Rh3Al5 (P-6m2) by DFT-PBEsol (remark: without LO-TO splitting) -> highest zone-center phonon frequency 373 cm⁻¹
wurtzite boron monophosphide, +1.6% uniaxial strain along [11-20] by PET-OMat-S (machine-learned potential) -> volume 12 Å³ per atom [expt.: unstrained BP (F-43m): volume = 11.68 Å³/atom (diffraction)]
Ni$_2$CuAl$_3$ (#65), at 10 GPa by DFT (r2SCAN) -> density of states within about 0.2 eV of the Fermi level 0.245 states/eV per atom
TaV$_2$MoO$_6$ (#146) by SevenNet-l3i5 (machine-learned potential) -> bulk modulus 142 GPa
In$_2$Al$_3$N$_3$P$_2$ (#160) by DFT-PBEsol (remark: without LO-TO splitting) -> highest zone-center phonon frequency 695 cm⁻¹
TiNi$_4$Ga (#65) by DFT (LDA) -> density of states within about 0.2 eV of the Fermi level 0.789 states/eV per atom
Al2Te3 (Cc) by r2SCAN+D3(BJ) (remark: without LO-TO splitting) -> highest zone-center phonon frequency 363 cm⁻¹
GeSi$_2$ (#141), +1% uniaxial strain along [100] by DFT (r2SCAN) (remark: doubtful: two programs disagree under PBEsol) -> lattice thermal conductivity along the c axis at 300 K 48.32 W/(m K)
BaAg2SiSe4 (I-42m), +0.5% biaxial strain in the (001) plane by DFT-PBEsol (remark: without LO-TO splitting) -> highest zone-center phonon frequency 402 cm⁻¹
Mg2HgZnS4 (P3m1) by DFT (LDA) (remark: doubtful: the cell isn't fully relaxed) -> calculated smallest direct gap 0.988 eV
SrIn4 (I4/mmm) by DFT (r2SCAN) -> formation energy -0.4 eV per atom
CuGa$_3$Bi$_2$Te$_2$ (#115) by DFT (r2SCAN) -> lowest optical phonon at the zone centre (negative if imaginary) 33.26 cm⁻¹, mean lattice thermal conductivity at 300 K 9.228 W/(m K), lattice thermal conductivity across the c axis at 300 K 10.18 W/(m K), mean lattice thermal conductivity at 300 K with a single isotope of each element 9.356 W/(m K)
AlAsSe$_3$ (#12) by MACE-MPA-0+D3(BJ) (machine-learned potential) -> volume 26 Å³ per atom
Ti$_6$C (#162) by GFN1-xTB (tight binding) -> lowest optical phonon at the zone centre (negative if imaginary) 164.8 cm⁻¹
CuInAlGa3O8 (R3m) by MACE-MPA-0 (machine-learned potential) -> shear modulus (Hill average) 60.16 GPa, Young's modulus (Hill average) 159.9 GPa, highest zone-centre vibration of the computed cell 671.0 cm⁻¹, energy of mixing from CuInAl4O8 and CuInGa4O8 in the F-43m structure 3.907 meV/atom, Poisson's ratio (Hill average) 0.329, longitudinal speed of sound in a polycrystal 6.362 km/s
Mg2HfO4 (C2/m) by SevenNet-0 (machine-learned potential) -> formation energy -3.0 eV per atom
MgZn5O6 (P-3m1), +0.5% uniaxial strain along [0001] by mBEEF -> volume 10 Å³ per atom
HfTi$_2$SiC$_4$ (#156), +1.6% biaxial strain in the (0001) plane, other dimensions held by DFT (LDA) -> energy relative to the unstrained cell 7.540 meV/atom, mean in-plane stress, positive in tension 6.426 GPa
NaTaF$_6$ (sodium hexafluorotantalate) (#132) by SevenNet-0 (machine-learned potential) -> formation energy -3.2 eV per atom
NbVPt8 (Cmmm) by DFT (r2SCAN) -> volume 15 Å³ per atom
MgInGaHfO6 (R3) by DFT-PBEsol -> transverse speed of sound in a polycrystal 3.194 km/s, elastic Debye temperature 474.8 K
PdSnBi2 (Cmmm), on the lattice of PdSnSb2 by optB88-vdW -> density of states within about 0.2 eV of the Fermi level 0.562 states/eV per atom
InGa$_3$NP$_2$As (#25), -1.5% biaxial strain in the (001) plane by DFT (r2SCAN) -> energy relative to the unstrained cell 3.971 meV/atom, mean in-plane stress, positive in tension -2.217 GPa
Ga3AlPSb3 (Cm), +2% biaxial strain in the (010) plane by DFT (r2SCAN) -> lowest optical phonon at the zone centre (negative if imaginary) 53.64 cm⁻¹